Calculated properties

Formula; Space group; System; Functional; Remark; Result; experiment
ScTlTe2 (0001) surface; R-3m; same facet, different termination; r2SCAN+rVV10; may be polar; specific surface energy 0.7 J m-2; -
equimolar monolayer of CH3, fluorine and hydrogen on the silicon (111) surface under a strain of −1.5%; -; -; PBEsol; -; grafting energy -0.193 eV per site; -
SiC: 4H-SiC with 1 Al and 2 C added, and 2 Si removed, in charge state −1, structure e77e00; -; -; r2SCAN; -; E_rel (start = 0) -4.80 eV; -
rock-salt CaO; -; -; PBE0; -; theoretical band gap 6.0 eV; band gap = 7.03 eV
theta-Al2Cu (211) surface; -; -; r2SCAN; -; E_vac − EF 4.2 eV; -
Na3ScBr6; C2/m; -; r2SCAN+rVV10; -; "calculated density 3.43 g/cm3; energy above the convex hull of competing phases 14 meV atom⁻¹; cohesive energy 3.50 eV atom⁻¹"; -
crystal of GaP with zinc doping of 10^18.5 per cm³, thermally annealed at 500 °C following 1000 °C growth at anion share 0.6 under hydrogen at 10^−2 bar; -; -; HSE (33% exact exchange) defect energies in mass action; -; log10 of the free hole concentration p in cm⁻³ 18.34; -
germanium grown at 610 °C with gallium and tin doping concentrations of 10^20.05 and 10^20 cm⁻³; -; -; r2SCAN; an upper limit; log₁₀ of the charge carried by compensating defects in e per cm³ 12; -
CaHfS3; Pnma; -; r2SCAN; -; net magnetic moment μ 0.0 μB/atom; -
NbAg3S4; I-42m; -; r2SCAN; -; net magnetic moment μ 0.0 μB/atom; -
Ni2SbTe2; P63/mmc; -; r2SCAN; -; V/N 22 Å³/atom; volume = 20.63 Å³/atom (diffraction)
Ni7B2; C2/c; -; r2SCAN; -; formation enthalpy -0.2 eV atom⁻¹; -